DFT results

compound; symmetry; system; method; theoretical minimum direct band gap [eV]; observed
Bi₂Se₂Te; R3m; -; GW (G₀W₀@PBEsol); 0.634; Bi2Se2Te (alloy, R-3m): band gap = 0.25 eV (ARPES at 10-80 K)
(100) ordered Cd₀.₂Hg₀.₈Te surface; Imm2; 9.2 Å thick; HSE06; 1.433; bulk Cd0.2Hg0.8Te (alloy, F-43m): band gap = 0.16 eV (298 K, optical absorption)